Simulation summary

compound, symmetry, case, method, remark, result, measured
antifluorite GeMg₂, "Fm-3m, #225", using the r²SCAN-relaxed structure, r2SCAN0, -, calculated band gap 1.28 eV, "band gap 0.54 eV (antifluorite, 298 K, indirect)"
orthorhombic LaGaO3, Pnma, -, "r2SCAN+D4, under hydrostatic pressure", -, bulk modulus 182 GPa, bulk modulus 165 GPa (second-order Birch-Murnaghan fit to published V-P data)
paraelectric ISSb, -, at the r2SCAN+rVV10 geometry, hybrid DFT (HSE06), -, calculated band gap 2.25 eV, "band gap 1.89 eV (paraelectric orthorhombic Pnma, single crystal, 300 K, optical absorption spectroscopy)"
corundum-type Cr₂O₃, -, -, DFT (PBEsol), "of the electrons alone, at long wavelengths", refractive index 3.40; birefringence 0.140, "refractive index 2.5 (at 589.3 nm, 293 K)"
C15 TaV₂, "Fd-3m, #227", -, r2SCAN+D4, -, formation energy -0.12 eV/atom, -
monoclinic Cs₂Ge₃S₈Zn, "P2₁/c, #14", -, B3LYP, it relaxed far from the starting structure, formation energy -0.84 eV/atom, -
Er, P63/mmc, -, optB86b-vdW, 4f moments left out, magnetic moment 0.00 μB/atom, "saturation moment per atom 8.8 μB (hcp, in strong magnetic field)"
Gd5Si3, P63/mcm, -, PBE0, -, formation energy -0.73 eV/atom, -
TbInO3, P63cm, on the r2SCAN structure, hybrid DFT (HSE06), 4f levels left out, calculated least direct gap 3.77 eV, -
α-NiS, -, -, AM05, -, isotropic shear modulus 23.4 GPa; isotropic Young's modulus 66.9 GPa; isotropic Poisson's ratio 0.430; elastic constant C11 205 GPa; elastic constant C12 157 GPa; elastic constant C13 114 GPa, -
monoclinic Cu2GeS3, Cc, -, B3LYP, -, formation energy -0.44 eV/atom, "formation enthalpy -213.7 kJ/mol (298 K, EMF)"
hexagonal rhenium carbide Re₂C, "P6₃/mmc, #194", -, revPBE, -, bulk modulus 393 GPa, bulk modulus 405 GPa (powder XRD under compression)
cubic intermetallic Mg₂Pb, "Fm-3m, #225", -, "BEEF-vdW, with its ensemble's spread", -, formation energy 0.00 eV/atom, formation enthalpy -52.72 kJ/mol
ureyite (CrNaO₆Si₂), -, -, B3LYP, -, elastic constant C33 300 GPa; elastic constant C44 76.2 GPa; elastic constant C66 98.0 GPa, -
A15 IrTi₃, "Pm-3n, #223", -, MS2, -, spin moment of Ti 0.28 μB, -
rock-salt ILi, -, -, DFT (PBE), -, bulk modulus 20 GPa, bulk modulus 17.3 GPa (ultrasonic)
tetragonal BaO₃Ti, "P4mm, #99", -, DFT (PBE), -, formation energy -3.10 eV/atom, formation enthalpy -1659.8 kJ/mol (298 K)
hexagonal potassium rhenium hydride K₂ReH₉, "P-62m, #189", -, RPBE, -, volume 13.5 Å³/atom, volume 12.23 Å³/atom (diffraction)
Bi6Cu3S10I, Pnma, on the r2SCAN structure, r2SCAN0, -, calculated band gap 2.17 eV, -
cubic osmium selenide OsSe₂, "Pa-3, #205", -, optB86b-vdW, -, volume 17.9 Å³/atom, volume 17.52 Å³/atom (diffraction)
hexagonal zinc molybdenum oxide Zn₂Mo₃O₈, "P6₃mc, #186", cell and ions relaxed in r2SCAN+U, r2SCAN0, -, calculated band gap 3.87 eV, "band gap 1.55 eV (single crystal, photoelectrochemical photocurrent spectrum)"
ThOSe, P4/nmm, -, r2SCAN0, -, volume 19.0 Å³/atom, "volume 18.88 Å³/atom (100 K, diffraction)"
β-Ga₂O₃, -, -, BLYP, "of the electrons alone, at long wavelengths", refractive index 2.06; birefringence 0.0352, "refractive index 1.88 (single crystal, at 980 nm, higher of two values)"
LiCu3TiS4, P-43m, -, vdW-DF-cx, -, formation energy -0.86 eV/atom, -
monoclinic gold selenide AuSe, "C2/m, #12", -, r2SCAN0, -, volume 25.5 Å³/atom, volume 23.02 Å³/atom (diffraction)
MoPt2-type Pt₂V, -, -, vdW-DF3-opt2, -, lattice constant a 2.728 Å; lattice constant b 3.795 Å; lattice constant c 8.368 Å, "a = 2.724 Å (X-ray powder diffraction, on the paper's own axes)"
orthorhombic cesium gadolinium zinc telluride CsGdZnTe₃, "Cmcm, #63", -, LAK, -, calculated band gap 1.90 eV, "optical gap 2.13 eV (at an unstated temperature, by optical absorption, on a single crystal)"
cubic gadolinium boride GdB₆, "Pm-3m, #221", -, LAK, -, elastic constant C33 486 GPa; elastic constant C44 52.8 GPa; elastic constant C66 52.8 GPa, "C44 42 GPa (single crystal, 200 K, ultrasonic)"
fluorite O₂Tb, -, 4f in valence, r2SCAN0, -, formation energy -3.25 eV/atom, formation enthalpy -972 kJ/mol (fluorite)
AlB2-type B₂Mg, -, -, MS2, -, lattice constant a 3.066 Å; lattice constant c 3.486 Å, "a = 3.087, c = 3.524 Å (polycrystal)"
orthorhombic perovskite CaO₃Zr, -, -, rVV10, -, elastic constant C33 252 GPa; elastic constant C44 79.0 GPa; elastic constant C66 88.9 GPa, -
σ-AlTa₂, -, -, BLYP, -, lattice constant a 10.036 Å; lattice constant c 5.271 Å, "a = 9.828, c = 5.232 Å (Nb2Al type)"